DFT results

Task: estimate the optB88-vdW result for monoclinic WPtSe4 (space group P2/m, No. 10) (at 2 GPa).
Answer: density of states within about 0.2 eV of the Fermi level 0.562 states/eV per atom

Task: estimate the PBEsol result for tetragonal titanium monoxide (space group P42/mmc, No. 131) (at 10 GPa).
Answer: volume 11.5 Å³/atom
When TiO (Fm-3m) at ambient pressure is measured, the volume is 9.11 Å³/atom (diffraction).

Task: estimate the PBE result for rhombohedral GaIn3O6 (space group R3, No. 146).
Answer: calculated band gap 1.42 eV

Task: estimate the PBE result for Sc2Ta2Al3GaSi4 (space group C2) (-1% biaxial strain in the (001) plane).
Answer: longest distance from Ga to its first shell of neighbours 3.406 Å and strain normal to the (001) plane 0.650 %